First-principles data

At the rev-vdW-DF2 level, FeMnBr6 in R3 shows a maximum atom-resolved spin moment of 3.580 Bohr magnetons.
According to PBEsol, cubic GaV4S8 ([001] axis strained uniaxially by +2.4%) has a maximum atom-resolved spin moment of 1.071 Bohr magnetons. As measured, unstrained GaV4S8 (rhombohedral lacunar spinel, R3m) has an ordered moment of 0.22 μB (for V, 1.5 K, powder neutron diffraction).
At the r2SCAN level, MgV2F8 in I4/mmm shows a maximum atom-resolved spin moment of 1.900 Bohr magnetons.
At the PBEsol level, LiMnAsO4 in I-4 shows a maximum atom-resolved spin moment of 4.312 Bohr magnetons.